SevenNet-0 (machine-learned potential) predicts that ZrMo2Cr (P2/m) (remark: doubtful: it relaxed to a cell whose proportions differ from the given one's by over 8%) has a bulk modulus of 171 GPa.
PBEsol gives CuCoO2 (P4/mmm) (remark: not the ground state) a net moment of 0.00 μB/atom.
r2SCAN gives Zn3V2O8 (Cmce) a largest spin moment on one atom of 0.000 μB.
HSE06@PBE predicts that In2AlGaO6 (R3) ((0001) biaxial strain, ε = +2%) has a theoretical smallest direct gap of 3.533 eV.
PBE gives monoclinic hafnium oxide (-1.5% uniaxial deformation along [010]) a volume of 11.6 Å³/atom. Experiment gives unstrained HfO2 (P21/c) a volume of 11.53 Å³/atom (diffraction).
PBEsol gives Na3As-type sodium phosphide a volume of 23.1 Å³/atom. When it is measured, the volume is 23.32 Å³/atom (165 K, diffraction).
PBE gives Cr3FeO6 (R3) (-1% biaxial strain in the (0001) plane) (remark: doubtful) a largest spin moment on one atom of 3.779 μB and an energy relative to the unstrained cell of 1.837 meV/atom.
PBE gives K2NaCl3 (I4/mmm) a volume of 29.3 Å³/atom.
PBEsol predicts that Cd4SSeTe2 (Pm) (at p = 4 GPa) has a lattice constant a of 7.045 Å, a lattice constant b of 4.293 Å, a lattice constant c of 7.415 Å, a density of 6.042 g/cm³, a mean distance to the nearest neighbour of 2.565 Å and a shortest distance from S to its first shell of neighbours of 2.465 Å.
PBEsol predicts that scandium tantalate (I-4m2) (uniaxial [100] strain of +3%, laterally clamped) has a mean electron mass of 0.48 m_e.
LDA predicts that PbHgS2 (P3m1) has a hole mass (harmonic mean over directions) of 0.565 m_e.
r²SCAN+rVV10 gives GeBiSbTe4 (I-4m2) (remark: doubtful: it includes the strain energy of another functional's geometry) an energy of formation of -0.02 eV/atom.
PBE gives MnFePt3Ni3 (P-4m2) (+1.5% biaxial strain in the (001) plane) a strain normal to the (001) plane of -1.657 %.
GW (G0W0@PBE) predicts that Cd2SeTe (R3m) ((0001) biaxial strain, ε = +3%) has a theoretical smallest direct gap of 0.802 eV.
GFN1-xTB (tight binding) gives SbB7N8 (Cm) a volume of 11.0 Å³/atom.
PBE+U gives colquiriite-type LiCaCrF6 a net moment of 0.33 μB/atom.